Calculated properties

At the DFT-HSE06 level, Cs$_{4}$CrS$_{4}$ (space group I-42m) shows a computed electronic band gap of 2.34 eV.
At the DFT-r2SCAN level, CdHg2S2Se (space group Cmc21) shows a computed electronic band gap of 0.27 eV.
According to DFT-HSE06, a double perovskite Ca2FeMoO6(010) slab (d_slab = 5.5 Å) has a computed electronic band gap of 1.17 eV.
According to HSE12, a sheet of ScBr3 (space group R-3) (4 layers) has a computed electronic band gap of 4.70 eV. Experiment gives bulk ScBr3 (R-3) an optical gap of 3.5 eV (p to d band edge, approximate, optical absorption).
At the BEEF-vdW level, Pd$_{3}$Cu (space group P6$_{3}$/mmc) shows a computed electronic band gap of 0.00 eV.
At the MS-PBEl level, IrCuB (space group Fdd2) shows a computed electronic band gap of 0.00 eV.
According to DFT-r2SCAN, BeTlCl$_{3}$ (space group C2/m) has a computed electronic band gap of 4.55 eV.
According to HISS, the (11-20) face of PtNi$_{3}$Al$_{6}$ (space group P3m1) (8.1 Å thick layer) has a computed electronic band gap of 0.00 eV.
At the DFT-HSE06 level, K$_{2}$BeO$_{2}$ (space group P2$_{1}$/c) shows a computed electronic band gap of 4.67 eV.
At the DFT-HSE06 level, the (010) face of ThTlTe$_{2}$Br (space group P2$_{1}$/m) (6.7 Å thick layer) shows a computed electronic band gap of 1.89 eV.
According to DFT-HSE06, the (100) face of TiMo$_{8}$ (space group C2/m) (12.0 Å thick layer) has a computed electronic band gap of 0.00 eV.
At the DFT-r2SCAN level, Ba3Mg3CdAu4 (space group Cm) shows a computed electronic band gap of 0.00 eV.
At the HISS level, the (100) face of RhPdAs (space group P4/nmm) (5.8 Å thick layer) shows a computed electronic band gap of 0.00 eV.
At the DFT-r2SCAN level, Y$_{3}$Pd$_{3}$Ag$_{2}$ (space group P6$_{3}$/mcm) shows a computed electronic band gap of 0.00 eV.
At the DFT-r2SCAN level, BaPbCa2SbBiS (space group I4mm) shows a computed electronic band gap of 0.65 eV.
According to MS1, the (001) face of Pb$_{2}$CdS$_{3}$ (space group Cmcm) (8.7 Å thick layer) has a computed electronic band gap of 1.36 eV.
According to DFT-HSE06, Ni$_{5}$GeAs$_{2}$ (space group Immm) has a computed electronic band gap of 0.00 eV.
According to DFT-HSE06, KAuO$_{2}$ (space group Cmcm) has a computed electronic band gap of 3.31 eV.
At the MS-B86bl level, Zn2PN3 (space group Cmc21) shows a computed electronic band gap of 2.67 eV. Measurements on Zn2PN3 (Cmc21) find a band gap of 3.8 eV (powder, 295 K, diffuse reflectance).
According to DFT-HSE06, the (001) surface of SrSeO4 (space group I41/a) (6.1 Å film) has a computed electronic band gap of 5.83 eV.
At the DFT-HSE06 level, Yb$_{2}$CoNi$_{3}$Si$_{4}$ (space group C222) shows a computed electronic band gap of 0.00 eV.
At the DFT-HSE06 level, VZn$_{3}$Ga$_{3}$ (space group R-3m) shows a computed electronic band gap of 0.00 eV.
At the DFT-r2SCAN level, Sn3TeSeS2 (space group P-1) shows a computed electronic band gap of 0.00 eV.
According to DFT (LDA), the (10-10) surface of wurtzite CdTe (space group P63mc) (7.9 Å film) has a computed electronic band gap of 1.40 eV. Experimentally, CdTe (P63mc) has a band gap of 1.47 eV (film, UV-Vis absorption).